First-principles data

compound	space group	method	remark	result	experiment
monoclinic lanthanum orthotellurate	P2$_{1}$, No. 4	DFT-HSE06	-	computed smallest direct band-gap energy E$_{g}$,dir 5.03 eV; bandgap calculated with spin–orbit coupling (SOC) 5.02 eV	La2TeO6 (P212121): band gap = 4.3 eV (powder, diffuse reflectance)
monoclinic BiSbTe$_{3}$	P2/m, No. 10	DFT-HSE06	-	computed smallest direct band-gap energy E$_{g}$,dir 0.63 eV	-
Ac4Ti3O12	R-3	DFT-HSE06	-	computed smallest direct band-gap energy E$_{g}$,dir 4.59 eV; bandgap calculated with spin–orbit coupling (SOC) 4.47 eV	-
trigonal SrGe$_{3}$SiO$_{9}$	P3, No. 143	DFT-HSE06	-	computed smallest direct band-gap energy E$_{g}$,dir 5.35 eV; theoretical density 4.56 g/cm³	-
orthorhombic Cs$_{2}$LiAlAs$_{2}$	Cmce, No. 64	DFT-HSE06	-	computed smallest direct band-gap energy E$_{g}$,dir 1.95 eV; bandgap calculated with spin–orbit coupling (SOC) 1.84 eV	-
monoclinic Hg$_{2}$SO$_{3}$F$_{4}$	P2$_{1}$, No. 4	HSE06+D3	-	computed smallest direct band-gap energy E$_{g}$,dir 2.82 eV; bandgap calculated with spin–orbit coupling (SOC) 2.60 eV; theoretical density 6.71 g/cm³; energy above the convex hull of competing phases 22 meV atom⁻¹	-
tetragonal Y$_{2}$Al$_{25}$N$_{27}$	I-4m2, No. 119	DFT-HSE06	-	computed smallest direct band-gap energy E$_{g}$,dir 2.09 eV; bandgap calculated with spin–orbit coupling (SOC) 2.08 eV	-
orthorhombic ordered Mg$_{0.8}$Zn$_{0.2}$O	Immm, No. 71	DFT-HSE06	-	computed smallest direct band-gap energy E$_{g}$,dir 5.46 eV; theoretical density 4.30 g/cm³; energy above the convex hull of competing phases 24 meV atom⁻¹	-
triclinic AgZn$_{3}$GaS$_{5}$	P1, No. 1	DFT-HSE06	-	computed smallest direct band-gap energy E$_{g}$,dir 2.80 eV; bandgap calculated with spin–orbit coupling (SOC) 2.79 eV; theoretical density 4.28 g/cm³; energy above the convex hull of competing phases 12 meV atom⁻¹	-
orthorhombic magnesium tantalate	Pbcn, No. 60	DFT-HSE06	-	computed smallest direct band-gap energy E$_{g}$,dir 4.85 eV	MgTa2O6 (P42/mnm): band gap = 4.28 eV (absorption edge in optical transmission)
monoclinic Li$_{7}$AlNb$_{2}$O$_{10}$	P2/c, No. 13	DFT-HSE06	-	computed smallest direct band-gap energy E$_{g}$,dir 4.43 eV; bandgap calculated with spin–orbit coupling (SOC) 4.43 eV	-
rhombohedral Y$_{2}$Te$_{2}$S	R-3m, No. 166	DFT-HSE06	-	computed smallest direct band-gap energy E$_{g}$,dir 1.92 eV; bandgap calculated with spin–orbit coupling (SOC) 1.03 eV	-
tetragonal Ba$_{2}$CdN$_{2}$	I4/mmm, No. 139	DFT-HSE06	-	computed smallest direct band-gap energy E$_{g}$,dir 1.20 eV	-
M'-thulium tantalate	-	DFT-HSE06	4f levels left out	computed smallest direct band-gap energy E$_{g}$,dir 6.19 eV	-
K2CaTaAs3	Pnma	DFT-HSE06	-	computed smallest direct band-gap energy E$_{g}$,dir 1.44 eV	-
trigonal Pb$_{2}$MgCdTe$_{2}$O$_{12}$	P-3, No. 147	DFT-HSE06	-	computed smallest direct band-gap energy E$_{g}$,dir 2.71 eV; bandgap calculated with spin–orbit coupling (SOC) 2.62 eV	-
hexagonal aluminum iodate	P6$_{3}$, No. 173	DFT-HSE06	-	computed smallest direct band-gap energy E$_{g}$,dir 5.04 eV; bandgap calculated with spin–orbit coupling (SOC) 4.85 eV	-
orthorhombic Y$_{3}$SbO$_{7}$	Cmcm, No. 63	DFT-HSE06	-	computed smallest direct band-gap energy E$_{g}$,dir 5.09 eV	-
monoclinic Gd$_{4}$TiO$_{4}$Se$_{4}$	C2/m, No. 12	DFT-HSE06	-	computed smallest direct band-gap energy E$_{g}$,dir 1.40 eV	band gap = 0.38 eV (polycrystal, transport gap)
Heusler Ru$_{2}$TaAl	Fm-3m, No. 225	DFT-HSE06	-	computed smallest direct band-gap energy E$_{g}$,dir 0.92 eV; bandgap calculated with spin–orbit coupling (SOC) 0.40 eV	-
monoclinic aluminum chromate	P2$_{1}$/c, No. 14	DFT-HSE06	-	computed smallest direct band-gap energy E$_{g}$,dir 3.69 eV	-
LiCu5Mg3Zn4Al4Se16	P1	DFT-HSE06	-	computed smallest direct band-gap energy E$_{g}$,dir 2.07 eV	-
MgO	Fm-3m	DFT-HSE06	-	computed smallest direct band-gap energy E$_{g}$,dir 6.56 eV; theoretical density 3.61 g/cm³; energy above the convex hull of competing phases -1504 meV atom⁻¹	band gap = 7.8 eV (rock-salt, approximate), density = 3.58 g/cm³ (Irtran 5)
trigonal CaAl$_{2}$C$_{2}$	P-3m1, No. 164	DFT-r2SCAN	-	computed smallest direct band-gap energy E$_{g}$,dir 2.22 eV	-